Computed values

[r2SCAN] orthorhombic iron oxide (Fe3O4) (Pmma, no. 51): largest atomic magnetic moment = 3.68 Bohr magnetons, spontaneous magnetization = 0.64 T, unsigned degree of spin polarisation at E_F = 30 %, E(lowest non-FM order) − E(FM) = -217 meV per magnetic atom; vs experiment: Fe3O4 (Fd-3m): ordered moment 3.6 μB (single crystal, for Fe, 298 K, B (octahedral) site, possibly 1.2% Ti, room temperature uncertain); Fe3O4 (magnetite, Fd-3m): saturation magnetisation 0.603 T (298 K)
[r2SCAN+rVV10] cubic RbGeBr3 (P213, no. 198): V/N = 38.2 A^3/atom; vs experiment: RbGeBr3 (Pna21): volume 34.80 Å³/atom (diffraction)
[r2SCANh] CdHfO3 (I4/mcm): calculated E_g^dir = 2.49 eV, ρ_calc = 8.88 g/cm3, E_compound − E_competing phases = 130 meV atom⁻¹
[r2SCAN] tetragonal ZrCoPH (P4/nmm, no. 129): formation enthalpy = -0.88 eV atom⁻¹
[r2SCAN] Gd2OsIn8 (P4/mmm): magnetic moment per atom = 0.00 Bohr magnetons per atom
[r2SCAN] tetragonal intermetallic Os2VAl (P4/mmm, no. 123): V/N = 13.5 A^3/atom
[HSE06] BiSbI2 (C2/m): calculated E_g^dir = 1.34 eV
[r2SCAN] tetragonal zinc manganese sulfide (Zn2MnS3) (I-4m2, no. 119): largest atomic magnetic moment = 4.12 Bohr magnetons, spontaneous magnetization = 0.00 T, E(lowest non-FM order) − E(FM) = -122 meV per magnetic atom
[r2SCAN] PuSiO4 (I41/amd): calculated band gap E_g = 1.41 eV
[PBE] rhombohedral magnesium zinc tungsten oxide (MgZn2W3O12) (R3m, no. 160): formation enthalpy = -2.12 eV atom⁻¹
[r2SCAN] monoclinic rubidium gadolinium oxide (Rb17Gd5O16) (P21/m, no. 11) (remark: the magnetic order is undecided): largest atomic magnetic moment = 6.79 Bohr magnetons, spontaneous magnetization = 0.00 T, E(lowest non-FM order) − E(FM) = -1 meV per magnetic atom
[r2SCAN] cubic rubidium thallium chloride (RbTlCl2) (Fm-3m, no. 225): formation enthalpy = -1.69 eV atom⁻¹